PBE+U run on VKRb2F7 (P4/mbm) finished: volume per atom = 18 Å³/atom
MACE-MPA-0+D3(BJ) (machine-learned potential) run on elpasolite Rb2KGaF6 (Fm-3m) finished: volume per atom = 17 Å³/atom
r²SCAN run on Sc2O3 (R3m), at 4 GPa finished: volume per atom = 12 Å³/atom [observed: Sc2O3 (Ia-3) at ambient pressure: volume = 11.96 Å³/atom (diffraction)]
SevenNet-0 (machine-learned potential) run on rhombohedral KIO3 (R3m), started as R3m finished: volume per atom = 19 Å³/atom [observed: KIO3 (P1): volume = 17.76 Å³/atom (diffraction)]